First-principles data

- MnCo2Sn (Fm-3m): PBEsol magnetic moment per atom 1.25 μ_B/atom [measured: saturation moment per atom 1.25 μB (L2_1 Heusler, magnetic measurements)]
- Heusler FeCo2Si, +3.6% shear strain between [001] and [110]: optPBE-vdW magnetic moment per atom 1.33 μ_B/atom [measured: unstrained FeCo2Si (L2_1 Heusler, Fm-3m): saturation moment per atom 1.5 μB]
- Ag2Co3Nb2 (#160): PBEsol magnetic moment per atom 0.37 μ_B/atom
- Mn4Fe2GeSi (P-4m2), -3.6% biaxial strain in the (001) plane: PBEsol+SOC (remark: doubtful) magnetic moment per atom 0.52 μ_B/atom
- PuSb (P63/mmc): PBEsol+SOC magnetic moment per atom 2.36 μ_B/atom [measured: PuSb (Fm-3m): saturation moment per atom 0.34 μB (single crystal, 5 K, SQUID magnetization)]
- NiPtFeMn (#47), at 4.5 GPa: TPSS magnetic moment per atom 0.00 μ_B/atom
- Fe2Au5Si (Pbam), on the lattice of Fe2Rh5Si: r2SCAN magnetic moment per atom 0.72 μ_B/atom
- SnMnTl4F12 (#166), at 4 GPa: r2SCAN magnetic moment per atom 0.17 μ_B/atom
- Sn3CuO4 (#107): r2SCAN (remark: not the ground state) magnetic moment per atom 0.12 μ_B/atom
- Fe2RuCr (#123), +2.4% uniaxial strain along [110]: PBEsol (remark: doubtful) magnetic moment per atom 0.40 μ_B/atom
- Cd2Zn4NiFe (#123): WC magnetic moment per atom 0.27 μ_B/atom
- Ir3CeB (#221), -2.4% biaxial strain in the (001) plane, other dimensions held: r2SCAN magnetic moment per atom 0.04 μ_B/atom
- Ag2Mn3 (#139): WC magnetic moment per atom 2.15 μ_B/atom
- FeI3 (P-31m): r²SCAN+rVV10 magnetic moment per atom 1.25 μ_B/atom
- CrC2 (#191): OFR2 (remark: not the ground state) magnetic moment per atom 0.75 μ_B/atom
- MnO4 (P2/m), spins alternating (010) planes: TM magnetic moment per atom 0.00 μ_B/atom